First-principles data

## anti-NiAs-type NbN, at p = 4 GPa
DFT (PBEsol) results
phonon-limited basal-plane resistivity at 300 K: 14.96 μΩ·cm
ρc (phonon-limited, 300 K): 12.24 μΩ·cm
λep: 0.184
electronic mean free path ℓ at 300 K: 16.10 nm
expt.: NbN (Fm-3m) at ambient pressure: electron–phonon coupling constant 0.906 (by McMillan's formula); NbN (phase not stated) at ambient pressure: resistivity 78 μΩ cm, resistivity 58 μΩ cm